Calculated properties

Calculations on RbInMo2O8 in P-3m1, #164 with r2SCAN yield a calculated width of the largest electronic gap close to E_F of 4.626 eV and a calculated highest occupied to lowest unoccupied eigenvalue gap of 4.626 eV.
Calculations on an indium substitutional on gallium in CsGaS3 in P21/c, #14 (1 in 8) with HSE06 yield a calculated width of the largest electronic gap close to E_F of 3.568 eV and a calculated highest occupied to lowest unoccupied eigenvalue gap of 3.568 eV. Experiment gives undoped CsGaS3 (P21/c) a band gap of 2.78 eV (powder, optical absorption edge).
With DD-RSH-CAM, we obtain for ZnS in P3m1, #156 a calculated width of the largest electronic gap close to E_F of 4.025 eV and a calculated highest occupied to lowest unoccupied eigenvalue gap of 4.025 eV. Experiment gives ZnS (sphalerite, F-43m) a band gap of 3.54 eV (298 K).
With MS1, we obtain for a neutral vacant mercury site (5-fold site) in terlinguaite (Hg2OCl) (32-atom cell) a calculated width of the largest electronic gap close to E_F of 1.162 eV and a calculated highest occupied to lowest unoccupied eigenvalue gap of 1.162 eV.